DFT results

According to r2SCAN, Pd3 Pt4 Ta1 in #139 has a calculated bandgap energy of 0.00 eV.
According to r2SCAN, a (01-14)-oriented Ir2 Ru1 Zn9 surface in #164 (remark: perhaps lowered by a distortion) has a surface energy γ of 1.22 J/m².
At the G₀W₀@r²SCAN (with r²SCAN's spin-orbit coupling added) level, AsO2 in Pnma shows a smallest direct bandgap in single-shot GW (G₀W₀) with spin–orbit effects of 6.92 eV and a calculated ΔEg (direct minus fundamental, SOC-corrected G0W0) of 0.20 eV.
At the HSE06 with spin-orbit coupling where it matters, averaged at 300 K, over all directions level, Ba1 F1 Mg1 Sb1 in #129 shows an avg. mh* at the HSE06 level of 0.59 m0.
According to evGW0 from r²SCAN, C2 K2 Pd1 in #164 has an evGW0 direct band gap of 2.72 eV. Measurements on it find a smallest direct gap of 2.55 eV (powder, diffuse reflectance).
According to r2SCAN, Pd3Cu21Ag2Au10 in Pmmm has a formation energy from the elements of -0.06 eV per atom.
According to r²SCAN+rVV10, F12 Hg1 Li2 Sn2 in #35 has a mean atomic volume of 13.1 Å³ per atom.
At the r2SCAN level, Ag7 F32 Gd1 O8 Ti1 V7 in #1 shows a bulk modulus B of 34 GPa.
At the r²SCAN+rVV10 level, Ru4 Te5 Y5 in #85 shows a net magnetic moment μ of 0.00 μ_B/atom.
According to r2SCAN, the (100) surface of VTcSi4 in Cmmm has a surface energy γ of 2.02 J/m².
According to HSE06, MgGeSb2 in I-42d has a calculated Eg (direct) of 1.00 eV and a calculated band gap in the presence of spin-orbit coupling of 0.82 eV.
At the r2SCAN level, a (011)-oriented Ga3 Ge2 In1 S2 surface in #7 shows a surface energy γ of 0.56 J/m².
At the r2SCAN level, Co1 Fe5 Ge6 in #10 shows a formation energy from the elements of 0.01 eV per atom.
According to r2SCAN, inverse spinel MgFe2O4 in #91 has a mean atomic volume of 10.4 Å³ per atom. In experiments on it, the volume is 9.98 Å³/atom (diffraction).
At the r²SCAN0 level, Cd1 La3 Li1 O6 in #167 shows a net magnetic moment μ of 0.00 μ_B/atom.
According to r2SCAN, Fe1 Mn1 Zr1 in #74 has a maximum local magnetic moment of 2.85 μB, a magnetization of 0.92 T, a magnitude of the spin polarisation P at the Fermi energy of 20 % and an energy by which FM order is favored over the best competing order of 32 meV per magnetic atom.